DFT results

## Al₆Co₅ (space group Immm), under uniaxial strain of +0.8% in the [100] direction
r²SCAN results
longest distance from Al to its first shell of neighbours: 2.919 Å
mean transverse strain: -0.151 %

## WNa₄O₅ (space group I4)
GGA-PBEsol results
remark: without LO-TO splitting
highest zone-center phonon frequency: 805 cm-1

## NbNi3 (space group Pmmn), -3% uniaxial strain along [100]
SG4 results
computed band gap: 0.0 eV

## Fr₃HCl₂ (space group P-3m1)
PET-MAD-S 1.6+D3(BJ) (machine-learned potential) results
shear modulus (Hill average): 6.38 GPa
Young's modulus (Hill average): 16.56 GPa
elastic constant C11: 22.01 GPa
elastic constant C12: 9.20 GPa
elastic constant C13: 9.13 GPa
elastic constant C33: 24.21 GPa

## Ga₂MgTe₄ (space group I422), pressure: 4 GPa
GGA-PBEsol results
density of states within about 0.2 eV of the Fermi level: 0.106 states/eV per atom

## GaCr₇ (space group I4/mmm)
r²SCAN results
remark: doubtful
transverse speed of sound in a polycrystal: 4.168 km/s
elastic Debye temperature: 574.8 K

## K2MgH4 (space group I4/mmm)
SevenNet-0 (machine-learned potential) results
formation energy: -0.3 eV/atom

## CoRhMnSi (space group F-43m), -2% (001) biaxial strain
GGA-PBEsol results
density of states within about 0.2 eV of the Fermi level: 0.379 states/eV per atom
mean Fermi velocity: 4.482 10⁵ m/s
spin polarisation near the Fermi level: 37.20 %
largest spin moment on one atom: 3.265 μB
magnetocrystalline anisotropy (positive for an easy axis): 0.076 meV/atom
magnetocrystalline anisotropy per volume (positive for an easy axis): 1.029 MJ/m³

## C8H20AuF6N4P (space group C2/m), at 3 GPa
rVV10 results
volume: 8 Å³/atom
experimental value: C8H20AuF6N4P (C2/m) at ambient pressure: volume 9.40 Å³/atom (90 K, diffraction)

## Bi₄TiZrRb₄ (space group I222)
r²SCAN+SOC results
computed band gap: 0.3 eV

## C₄Br₄S₃ (space group P-1), pressure: 1 GPa
LDA results
hole mass (harmonic mean over directions): 2.805 m_e

## NiMn₅ (space group Amm2), under uniaxial strain of +1% in the [010] direction
r²SCAN results
lattice constant a: 3.930 Å
lattice constant b: 2.474 Å
lattice constant c: 12.85 Å
density: 8.862 g/cm³
mean distance to the nearest neighbour: 2.414 Å
shortest distance from Mn to its first shell of neighbours: 2.401 Å

## CsGeF₃ (space group R3c)
r²SCAN results
formation energy: -2.6 eV/atom

## Al₃Ga₂P₅ (space group Cm), under uniaxial strain of +1.5% in the [100] direction
MACE-MPA-0+D3(BJ) (machine-learned potential) results
energy relative to the unstrained cell: 1.943 meV/atom
uniaxial stress, positive in tension: 2.056 GPa

## C₁₂H₁₀Br₂ZnN₂O₄ (space group P-1)
MACE-MPA-0+D3(BJ) (machine-learned potential) results
formation energy: -0.5 eV/atom

## Ag3Au3In2 (space group C2), +3% biaxial strain in the (001) plane, other dimensions held
r²SCAN results
mean distance to the nearest neighbour: 2.959 Å
shortest distance from In to its first shell of neighbours: 2.944 Å
longest distance from In to its first shell of neighbours: 3.089 Å

## Al₂InN₂As (space group P3m1), using the GaAl₂N₂As cell parameters
vdW-DF2 results
density of states within about 0.4 eV of the Fermi level: 0.222 states/eV per atom

## CdZnCaTeO₆ (space group R3)
GGA-PBEsol results
volume: 12 Å³/atom

## spinel trinickel tetraselenide, biaxially strained by +1.5% in the (001) plane, cell otherwise fixed
LDA results
density of states within about 0.4 eV of the Fermi level: 0.675 states/eV per atom

## Ni₃Pt₄Ir (space group I4/mmm)
MACE-MPA-0 (machine-learned potential) results
formation energy: 0.0 eV/atom

## RhNiSi3Ge (space group Cm)
PBEsol+DMFT results
largest lasting moment of a d shell in the paramagnet: 0.022 μB
largest instantaneous moment of a d shell: 1.129 μB
mass enhancement of the quasiparticles: 1.040

## IrLa₂O₅ (space group I4/m)
OFR2 results
density of states within about 0.4 eV of the Fermi level: 0.605 states/eV per atom

## Y3Pt2Au3 (space group P-62m)
SevenNet-0 (machine-learned potential) results
bulk modulus: 91 GPa

## hexagonal InGaO3 (space group P63/mmc)
HSE06 results
computed smallest direct gap: 3.525 eV
experimental value: InGaO3 (β-Ga2O3 type, C2/m): band gap 3.3 eV (approximate)

## Ni₂MnTa (space group I4/mmm)
BEEF-vdW results
formation energy: -0.2 eV/atom

## C2H7ClN4O5 (space group P21/c), at 2 GPa
PET-OMat-S+D3(BJ) (machine-learned potential) results
volume: 9 Å³/atom

## trigonal elemental selenium
LDA results
energy relative to the P3221 structure: 0.00 meV/atom

## YRuO3 (space group Pnma)
SevenNet-0 (machine-learned potential) results
formation energy: -2.2 eV/atom

## Ta₃B₂ (space group P4/mbm), under uniaxial strain of +0.5% in the [100] direction
r²SCAN-L results
density of states within about 0.2 eV of the Fermi level: 0.254 states/eV per atom

## SnPb₄S₃Se₂ (space group I4/mmm), +3.6% (110) biaxial strain
LAK results
computed band gap: 0.8 eV

## Mg2CdZnTe4 (space group Cm)
r²SCANh results
computed smallest direct gap: 2.357 eV

## Cd₃MgSeTe₃ (space group P3m1)
PET-MAD-S 1.6 (machine-learned potential) results
shear modulus (Hill average): 11.20 GPa
Young's modulus (Hill average): 30.63 GPa
elastic constant C11: 54.03 GPa
elastic constant C12: 32.21 GPa
elastic constant C13: 27.93 GPa
elastic constant C33: 64.53 GPa